| crystal | space group | case | measured | theory | remark | highest phonon wavenumber at q = 0 (without LO–TO splitting) [cm^-1] |
|---|---|---|---|---|---|---|
| Sc3AlGaN5 | Imm2 | - | - | r²SCAN | without LO-TO splitting | 701 |
| K2PbAs2 | Ibam | - | - | r²SCAN | without LO-TO splitting | 195 |
| HgGeBi2 | P3m1 | - | - | PET-MAD-S 1.6 (machine-learned potential) | without LO-TO splitting | 196 |
| intermetallic W2RuFe3 | Ama2 | - | - | MACE-MPA-0 (machine-learned potential) | without LO-TO splitting | 319 |
| PbCdS2 | R-3m | - | - | PET-MAD-S 1.6 (machine-learned potential) | without LO-TO splitting | 260 |
| TiO2-II | Pbcn | -1.5% [001] uniaxial strain, lateral dimensions fixed | unstrained TiO2 (rutile, P42/mnm): highest zone-centre phonon = 826 cm⁻¹ (Raman-active B2g mode) | GGA-PBEsol | without LO-TO splitting | 819 |
| Na2LiF3 (sodium lithium fluoride) | P-3m1 | (0001) biaxial strain, ε = +1% | - | PET-OMAD-S (machine-learned potential) | without LO-TO splitting | 483 |
| ordered Sc0.5Ga0.5N | P4/mmm | same cell size and shape as ScAlN2 | - | GGA-PBE | without LO-TO splitting | 592 |
| In4GaSb2As3 | R3m | - | - | PET-OMat-S (machine-learned potential) | without LO-TO splitting | 232 |
| SnSi5 | P3m1 | - | - | SevenNet-l3i5 (machine-learned potential) | without LO-TO splitting | 422 |
| ScBiFe2O6 (scandium bismuth iron oxide) | R3 | - | - | MACE-MPA-0 (machine-learned potential) | without LO-TO splitting | 569 |
| L12 PtNi3 | - | - | - | LDA | without LO-TO splitting | 274 |
| 1T-HfSe2 | P-3m1 | - | - | LDA | without LO-TO splitting | 220 |
| CdZnSeTe | R3m | ε_[1-100] = +0.5%, uniaxial | - | PET-MAD-S 1.6 (machine-learned potential) | without LO-TO splitting | 203 |
| ordered Si0.125Ge0.875 | P-43m | (111) biaxial strain, ε = -0.8% | - | LDA | without LO-TO splitting | 396 |
| ordered GaP0.5As0.5 | R3m | same cell size and shape as In2PAs | - | PET-OMat-S (machine-learned potential) | without LO-TO splitting | 254 |
| C15 LaNi2 | - | (001) biaxial strain, ε = -1.5% | - | GGA-PBE | without LO-TO splitting | 218 |
| cubic WO3 | - | (001) biaxial strain, ε = -1% | - | GGA-PBEsol | without LO-TO splitting | 602 |
| Cs2AgInCl6 (cesium silver indium chloride) | Fm-3m | same cell size and shape as Cs2AgInBr6 | - | PET-OMAD-S (machine-learned potential) | without LO-TO splitting | 217 |
| MgAl2O4 spinel | Fd-3m | -1% biaxial strain in the (001) plane | unstrained MgAl2O4 (cubic spinel, Fd-3m): highest zone-centre phonon = 782 cm⁻¹ (single crystal, Raman spectroscopy) | GGA-PBEsol | without LO-TO splitting | 753 |
| cubic CsHgCl3 | Pm-3m | ε_[110] = +1.5%, uniaxial | - | GGA-PBE | without LO-TO splitting | 194 |
| ordered Ge0.5Sn2.5N4 | Pm | - | - | PET-OMat-S (machine-learned potential) | without LO-TO splitting | 777 |
| Na2PtH6 | Fm-3m | +3% biaxial strain in the (001) plane, other dimensions held | - | GGA-PBEsol | without LO-TO splitting | 2108 |
| rhombohedral Sb | R-3m | +2.4% biaxial strain parallel to (0001), zero out-of-plane strain | unstrained Sb (R-3m): highest zone-centre phonon = 150.8 cm⁻¹ (single crystal, 290 K, femtosecond pump-probe reflectivity) | PBE+D3 | without LO-TO splitting | 141 |